DFT results

monoclinic Y2O3 in #12 by HSE06 → theoretical minimum direct band gap 5.864 eV; vs expt.: Y2O3 (bixbyite, Ia-3): band gap 5.5 eV
Co1 Pt1 Si1 in #216 by LAK (remark: doubtful: it includes the strain energy of another functional's geometry) → E_form -0.42 eV per atom
C1 Cr1 N1 Ti1 in #8, +3.6% uniaxial strain along [010], other dimensions held by LAK → magnetization M 0.00 μB/atom
Ag1 Bi1 P2 Te6, 2D form by HSE06+D3(BJ) (remark: doubtful) → EA 4.38 eV
wurtzite InP in P63mc, +1% biaxial strain in the (0001) plane by PBEsol (remark: without LO-TO splitting) → ω_max(Γ) 325 1/cm; vs expt.: unstrained InP (zinc blende, F-43m): highest zone-centre phonon 305 cm⁻¹ (single crystal, 300 K, Raman scattering)
Ga4Al2N3P3 in P3m1 by PBEsol → cell volume per atom 15.1 Å³ per atom
O6 Sb2 Sc1 Ti1 in #87, at 12 GPa by PET-MAD-S 1.6 (machine-learned potential) → cell volume per atom 11.5 Å³ per atom
Mo1 Se5 V1 in #107 by PBE → theoretical density 3.555 g/cm^3, nearest-neighbor distance averaged over all atoms 2.344 angstrom, lattice parameter a 6.585 angstrom, lattice parameter c 11.67 angstrom, average distance from the Se site to its 2 nearest neighbors 2.387 angstrom